- C16 Zr2Ni (I4/mcm): MACE-MPA-0 (machine-learned potential) volume 18.7 Å³/atom; vs measured: volume = 18.47 Å³/atom (diffraction)